Calculated properties

anhydrite (anhydrous calcium sulfate) (Cmcm) / PBEsol / volume per atom: 12.6 Å³ per atom [experiment: volume 12.73 Å³/atom (diffraction)]
Cu3Au-type NbIr$_3$ / PBEsol / density of states within about 0.2 eV of the Fermi energy: 0.389 states/eV per atom / average electron speed at the Fermi level: 6.127 10⁵ m/s / polarization-averaged intraband plasma energy: 5.549 eV / direction-averaged resistivity scaling figure of merit (ρ$_{0λ}$): 12.17 10⁻¹⁶ Ω m²